With rVV10, we obtain for Cu4O3 (I41/amd) a volume of 12.5 Å³ per atom. Measurements on Cu4O3 (I41/amd) find a volume of 12.09 Å³/atom (diffraction). With r2SCANh, we obtain for praseodymium aluminate (PrAlO$_{3}$) (R$\bar{3}$c, No. 167) a volume of 10.7 Å³ per atom. As measured, it has a volume of 10.78 Å³/atom (diffraction). With revPBE+D3, we obtain for Ag7PbP3S12 (P21/c) a volume of 20.3 Å³ per atom. When it is measured, the volume is 21.37 Å³/atom (293 K, diffraction). Calculations on cobalt diphosphide (CoP$_{2}$) (P2$_{1}$/c, No. 14) with revTPSS yield a volume of 12.7 Å³ per atom. Calculations on HfAu (P4/nmm, No. 129) with rVV10 yield a volume of 20.0 Å³ per atom. Calculations on Nd$_{4}$InSbS$_{9}$ (P4$_{3}$2$_{1}$2, No. 96) with r2SCAN0 yield a volume of 24.2 Å³ per atom. Experimentally, it has a volume of 23.53 Å³/atom (293 K, diffraction). Calculations on CsCl-type MgAg with HSE06+D3 yield a volume of 17.1 Å³ per atom. When it is measured, the volume is 17.64 Å³/atom (diffraction). With optB86b-vdW, we obtain for full-Heusler Co$_{2}$FeSi a volume of 10.9 Å³ per atom. With HSE06, we obtain for osmium ditelluride (OsTe$_{2}$) (Pa$\bar{3}$, No. 205) a volume of 21.8 Å³ per atom. In the lab, OsTe2 (Pa-3) shows a volume of 21.81 Å³/atom (diffraction). With r2SCANh, we obtain for chalcopyrite cadmium germanium arsenide (I$\bar{4}$2d, No. 122) a volume of 25.1 Å³ per atom. Calculations on CeMoO$_{4}$Cl (Pc, No. 7) with r2SCAN+D3 (remark: D3 may have made this false) yield a volume of 15.5 Å³ per atom. When CeMoO4Cl (Pc) is measured, the volume is 15.71 Å³/atom (297 K, diffraction). With r2SCAN0, we obtain for Lu$_{5}$Sn$_{3}$ (P6$_{3}$/mcm, No. 193) a volume of 26.3 Å³ per atom.